Simulation summary

* SrMgSn3 (space group I-4m2): revTPSS V/N 29.1 Å³ per atom
* PdAg3 (space group Pm-3m): EAM (force field) V/N 16.3 Å³ per atom
* HfTiGe2 (space group P2/m): HSE06 V/N 17.4 Å³ per atom
* ScW2Al4 (space group I4/mmm): SevenNet-0 (machine-learned potential) V/N 17.0 Å³ per atom
* NbNi3 (space group Fmmm): PET-OMAD-S (machine-learned potential) V/N 11.9 Å³ per atom; vs experiment: NbNi3 (Pmmn): volume = 12.44 Å³/atom (diffraction)
* cubic CdO2, -2.4% biaxial strain in the (110) plane: PET-OMAD-S (machine-learned potential) V/N 12.2 Å³ per atom
* Ga3AlSb2As2 (space group Pmm2): PET-MAD-S 1.6 (machine-learned potential) V/N 25.8 Å³ per atom
* SrCdF4 (space group Cmc21): r2SCAN V/N 15.8 Å³ per atom
* TiIrCuAl (space group F-43m): BLYP V/N 14.8 Å³ per atom
* NaLi3Be2S4 (space group Cm): r2SCAN V/N 15.8 Å³ per atom
* LuCo2Ge2 (space group I4/mmm), +1.5% uniaxial strain along [001]: r2SCAN V/N 15.1 Å³ per atom
* LuInW2O8 (space group P-3m1): r2SCAN V/N 19.0 Å³ per atom
* Hf2GeS4Se2 (space group Cm), -1% uniaxial strain along [010]: HSE06+D3(BJ) V/N 21.9 Å³ per atom
* SiBiSe3 (space group P-31m): PET-OMat-S+D3(BJ) (machine-learned potential) V/N 26.8 Å³ per atom
* NaAgCdGeSe4 (space group I-4), -0.5% uniaxial strain along [100]: HSE06 V/N 27.7 Å³ per atom
* Cd5STe4 (space group R3m), +0.8% uniaxial strain along [1-100]: PBEsol V/N 32.2 Å³ per atom
* Sn2Ge2STe3 (space group R3m): PET-OMat-S (machine-learned potential) V/N 28.9 Å³ per atom
* CaCu2AlS4 (space group I-42m): PBEsol V/N 18.1 Å³ per atom
* Ge5SSe4 (space group C2/m): HSE12s V/N 21.7 Å³ per atom
* Ba3Cd2Sb4 (space group C2/m): PBEsol V/N 33.7 Å³ per atom; vs experiment: volume = 34.31 Å³/atom (120 K, diffraction)
* Sc3CuO6 (space group P-1), -1.5% biaxial strain in the (010) plane: LDA V/N 10.2 Å³ per atom
* BiSAt (space group P21/m): r2SCAN V/N 38.6 Å³ per atom
* SnGeO4 (space group I-4m2), -1.6% biaxial strain in the (001) plane: PBEsol V/N 12.0 Å³ per atom
* AlSe2 (space group C2/m): optPBE-vdW V/N 23.5 Å³ per atom